DFT results

RbFeMo2O8 (space group P-3m1) was studied in AM05, where its lattice parameter a equals 5.709 angstrom and its unit-cell parameter c equals 7.719 angstrom. Measurements on it find a = 5.69, c = 7.48 Å.
Bi2Hg3S2Cl8 (space group C2/m) was studied in BEEF-vdW, where its lattice parameter a equals 13.351 angstrom, its unit-cell parameter b equals 7.624 angstrom, its unit-cell parameter c equals 9.638 angstrom and its lattice angle β equals 116.13 degrees. In the lab, it shows a = 12.938, b = 7.383, c = 9.261 Å (on the paper's own axes).